At the PBEsol level, HFeO2 (P-1) (under 4 GPa) shows a unit-cell parameter a of 3.051 Å, a lattice parameter b of 3.748 Å, a unit-cell edge length c of 6.095 Å, a crystal density of 4.373 g cm⁻³, a mean nearest-neighbour distance of 1.558 Å and a shortest H–X distance (X in the first shell) of 1.200 Å. Experiment gives HFeO2 (goethite, Pnma) at ambient pressure a density of 4.28 g/cm³ (natural mineral, given as specific gravity). At the rev-vdW-DF2 level, calcium tin iodide (Ca3SnI8) (P3m1) ((0001) in-plane biaxial strain of -0.5%) shows a unit-cell parameter a of 4.447 Å, a unit-cell edge length c of 28.06 Å, a crystal density of 4.335 g cm⁻³, a mean nearest-neighbour distance of 3.144 Å, a shortest I–X distance (X in the first shell) of 3.127 Å and a maximum first-shell bond length around iodine of 3.195 Å. At the PBE level, VNbCN (P3m1) (-1.5% biaxial strain in the (11-20) plane) shows a unit-cell parameter a of 2.922 Å, a unit-cell edge length c of 5.190 Å, a crystal density of 7.262 g cm⁻³, a mean nearest-neighbour distance of 2.092 Å, a shortest Nb–X distance (X in the first shell) of 2.161 Å and a maximum first-shell bond length around niobium of 2.199 Å. At the PBEsol level, TaSbO5 (Amm2) (-0.8% uniaxial strain along [010]) shows a unit-cell parameter a of 3.842 Å, a lattice parameter b of 3.832 Å, a unit-cell edge length c of 13.08 Å, a crystal density of 6.601 g cm⁻³, a mean nearest-neighbour distance of 1.927 Å and a shortest O–X distance (X in the first shell) of 1.863 Å. At the r²SCAN level, TaW3Mo2 (Cm) shows a unit-cell parameter a of 9.541 Å, a lattice parameter b of 4.513 Å, a unit-cell edge length c of 5.507 Å, a crystal density of 15.83 g cm⁻³, a mean nearest-neighbour distance of 2.744 Å and a conventional unit cell angle β of 125.1 deg. According to PBEsol, PtCuOSe (R3m) has a unit-cell parameter a of 3.043 Å, a unit-cell edge length c of 20.92 Å, a crystal density of 10.50 g cm⁻³, a mean nearest-neighbour distance of 2.073 Å, a shortest Cu–X distance (X in the first shell) of 1.985 Å and a maximum first-shell bond length around copper of 1.985 Å. According to PBEsol, silver sulfide (AgS) (C2/c) ((001) in-plane biaxial strain of -1.6%) has a unit-cell parameter a of 5.955 Å, a lattice parameter b of 4.161 Å, a unit-cell edge length c of 6.309 Å, a crystal density of 6.197 g cm⁻³, a mean nearest-neighbour distance of 2.412 Å and a shortest S–X distance (X in the first shell) of 2.412 Å. According to PBEsol, Li2AgHF2 (P-3m1) ((0001) in-plane biaxial strain of -1.5%) has a unit-cell parameter a of 2.866 Å, a unit-cell edge length c of 8.221 Å, a crystal density of 4.565 g cm⁻³, a mean nearest-neighbour distance of 2.068 Å, a shortest H–X distance (X in the first shell) of 2.040 Å and a maximum first-shell bond length around hydrogen of 2.040 Å. At the rev-vdW-DF2 level, Si4C3Ge (P3m1) shows a unit-cell parameter a of 3.044 Å, a unit-cell edge length c of 13.27 Å, a crystal density of 3.446 g cm⁻³ and a mean nearest-neighbour distance of 1.956 Å. According to r²SCAN, gallium scandium nitride (GaSc5N6) (P-6m2) ([0001] axis strained uniaxially by -1.5%) has a unit-cell parameter a of 3.697 Å, a unit-cell edge length c of 13.20 Å, a crystal density of 4.024 g cm⁻³, a mean nearest-neighbour distance of 2.133 Å, a shortest N–X distance (X in the first shell) of 2.128 Å and a maximum first-shell bond length around nitrogen of 2.244 Å. At the PBEsol level, AuInS2 (P3m1) shows a unit-cell parameter a of 4.119 Å, a unit-cell edge length c of 6.616 Å, a crystal density of 6.422 g cm⁻³ and a mean nearest-neighbour distance of 2.461 Å. According to PBE, m-Ni4B3 ((100) in-plane biaxial strain of -1.5%) has a unit-cell parameter a of 6.459 Å, a lattice parameter b of 4.821 Å, a unit-cell edge length c of 7.729 Å, a crystal density of 7.556 g cm⁻³, a mean nearest-neighbour distance of 1.971 Å and a shortest B–X distance (X in the first shell) of 1.867 Å. Experiment gives Ni4B3 (C2/c) a = 6.428, b = 4.88, c = 7.819 Å (crystal structure refinement, on the paper's own axes). Experiment gives unstrained Ni4B3 (monoclinic, C2/c) a density of 7.43 g/cm³ (theoretical density).